DFT results

- Sr2ScSbO6 in R-3: r²SCAN volume 13 Å³/atom
- Si in Ia-3, under 6 GPa: LDA volume 17 Å³/atom; vs lab value: Si (Ia-3) at ambient pressure: volume 18.26 Å³/atom (diffraction)
- NaBC in P63/mmc, -3% isotropic strain within the (0001) plane: LDA volume 9 Å³/atom
- Sr2BeAs2 in Cmc21: HSE06 volume 27 Å³/atom